Calculated properties

Q: What does hybrid DFT (HSE06) give for Ag1 Bi1 Cl6 K1 (C2)?
A: The energy of formation is -1.02 eV per atom.

Q: What does rigid-ion Morse (force field) give for O3 Sr1 Ti1 (R-3)?
A: The volume is 13.7 Å³ per atom.
Experiment gives O3 Sr1 Ti1 (Pm-3m) a volume of 11.85 Å³/atom (diffraction).

Task: estimate the AM05 result for ilmenite-type LiNbO3 (R-3) (+1% biaxial strain in the (0001) plane).
Answer: mean electronic relative permittivity 4.476, long-wavelength refractive index (mean over directions) 2.116 and birefringence (extraordinary less ordinary index) -0.448
As measured, unstrained LiNbO3 (R3c) has an electronic permittivity of 4.5 (single crystal, at 1060 nm, square of refractive index at 1.06 um), a refractive index of 2.2 (at 1550 nm) and a size of the birefringence of 0.0919 (single crystal, at 600 nm).

Q: What does BLYP give for Ag1 Pt1 W1 (P4/nmm)?
A: The density of states within about 0.2 eV of the Fermi level is 0.457 states/eV per atom.

Q: What does DFT-PBEsol give for PdSi (P213)?
A: The bulk modulus is 174 GPa.

Q: What does hybrid DFT (HSE06) give for Pb1 S4 Sn2 Zn1 (Cm) ((100)-plane biaxial strain: -1.5%)?
A: The volume is 25.4 Å³ per atom.

Task: estimate the HSEsol result for TaNbTi2C2 (P3m1) (on the lattice of TaNbMo2C2).
Answer: calculated band gap 0.00 eV

Task: estimate the hybrid DFT (HSE06) result for Al1 Mg1 Ni2 (P4/mmm) (under uniaxial strain of +0.75% in the [110] direction).
Answer: calculated band gap 0.00 eV